First-principles data

Compound  Space group  Case  Theory  Remark  Result  expt.
CsNbCl₆  R3̄  at 8 GPa  r2SCAN  -  total (electronic + ionic) dielectric constant 8.0  -
magnesite (MgCO₃)  R3̄c  at 15 GPa  r2SCAN  without LO-TO splitting  highest Γ-point phonon frequency 1523 cm-1  MgCO3 (R-3c) at ambient pressure: highest zone-centre phonon = 1446 cm⁻¹ (single crystal, Raman)